DFT-HSE06 gives tetragonal Ag1 C2 Cs1 (P4/mmm) a volume of 31.2 Å³/atom.
LAK gives tetragonal Au1 Cu3 Y2 (P4mm) (remark: doubtful: it includes the strain energy of another functional's geometry) a ΔHf of -0.30 eV/atom.
DFT-r2SCAN predicts that niggliite (PtSn) (-0.75% biaxial strain in the (0001) plane) has a volume of 20.1 Å³/atom. When unstrained PtSn (P63/mmc) is measured, the volume is 19.78 Å³/atom (diffraction).
DFT-PBEsol gives hexagonal Pt6 Ta1 W1 (P-6m2) an electrical resistivity at 300 K of 25.3 μΩ-cm.
DFT-r2SCAN predicts that triclinic Ba2 Ga2 Nb1 O10 Ta1 (P-1) (+2.4% biaxial strain in the (001) plane) has a theoretical band gap of 3.57 eV.
DFT-r2SCAN gives orthorhombic Hg2 S1 Se1 (Pmn2_1) a mass density of 7.667 g/cm3, a mean nearest-neighbour distance of 2.591 angstrom, a lattice parameter along the a axis of 4.276 angstrom, a b lattice parameter of 8.570 angstrom, a c-axis length of 6.055 angstrom and a ⟨d⟩ from the Hg site to its 4 NNs of 2.623 angstrom.
SevenNet-0 (machine-learned potential) gives monoclinic Al7 In1 O12 (Pm) a ΔHf of -2.65 eV/atom.
vdW-DF3-opt1 gives rhombohedral Al4 Co1 Pt2 (R-3m) a density of electronic states g(E) within roughly 0.2 eV on either side of the Fermi level of 0.199 states/eV per atom.
BLYP gives HfReSi (P-62m) a density of electronic states g(E) within roughly 0.2 eV on either side of the Fermi level of 0.266 states/eV per atom.
SevenNet-l3i5 (machine-learned potential) predicts that tetragonal Nb1 Si1 Zn2 (P4/mmm) (remark: doubtful: it relaxed to a cell whose proportions differ from the given one's by over 8%) has a ΔHf of -0.27 eV/atom.
DFT-PBEsol gives monoclinic Au2 Br3 I1 Rb6 (C2) a ΔHf of -1.21 eV/atom.
DFT-PBEsol predicts that orthorhombic Al4 N3 P1 (Pmm2) has an incompressibility of 153 GPa.
rVV10 predicts that Pd2Te2IBr3 (Pm) has a volume of 28.4 Å³/atom.
CHGNet 0.3.0 (machine-learned potential) predicts that Hf3CO2 (Immm) (-2% biaxial strain in the (001) plane) (remark: without LO-TO splitting) has a highest phonon wavenumber at q = 0 (without LO–TO splitting) of 603 1/cm.
optB88-vdW predicts that monoclinic B2 Ga1 In1 N3 Sb1 (Cm) has a theoretical band gap of 0.00 eV.
revPBE0 predicts that monoclinic Cs3 Pd2 Rb1 Te4 (C2) (at 1 GPa) has a theoretical min. direct gap of 2.224 eV.
DFT-PBEsol predicts that hexagonal Co2 Ir3 Ti3 (P-62m) (-3.6% uniaxial strain along [0001]) has a volume of 13.2 Å³/atom.
DFT-HSE06 predicts that hexagonal Cu3 Sn1 (P6_3/mmc) (-2% biaxial strain in the (0001) plane) has a volume of 14.1 Å³/atom. Experiment gives unstrained Cu3 Sn1 (Cmcm) a volume of 14.28 Å³/atom (293 K, diffraction).
DFT-PBEsol predicts that triclinic Al2 Ga3 In1 N6 (P1) has an effective mass of electrons of 0.20 mₑ.
DFT-HSE06 predicts that Sc2Co2RuIr (C2/m) (remark: doubtful: the reference from which the result counts may be unsound) has a mixing enthalpy with respect to R-3m Sc2Ru3Ir and R-3m Sc2Co3Ir of -380.3 meV per atom.
DFT-HSE06 gives tetragonal Ag4 As1 Cu1 Ga1 (P4/mmm) (on the lattice of Pd4CuGaAs) a theoretical band gap of 0.00 eV.
DFT-HSE06 gives cubic Gd3 O1 Sc1 (Pm-3m) (+1.2% biaxial strain in the (001) plane) (remark: not the ground state) a net spin moment of 4.95 Bohr magnetons per atom.
DFT-PBEsol predicts that cubic Ag3 Na1 Se4 Zr1 (P-43m) (+1% biaxial strain in the (111) plane) has a min. optical phonon freq. at Γ (imag. as negative) of 39.48 1/cm, a direction-averaged optical dielectric constant of 5.975 and a directionally averaged long-wavelength refractive index of 2.444.
DFT-r2SCAN gives rhombohedral Ca2 Mg1 Zn3 (R-3m) a density of electronic states g(E) within roughly 0.2 eV on either side of the Fermi level of 0.548 states/eV per atom, an isotropically averaged Drude plasma energy of 5.574 eV, a basal-plane Drude plasma energy ħω_p of 5.707 eV, a c-axis Drude plasma frequency of 5.299 eV, a direction-averaged ρλ of 11.58 10⁻¹⁶ Ω m² and a basal-plane ρλ of 11.48 10⁻¹⁶ Ω m².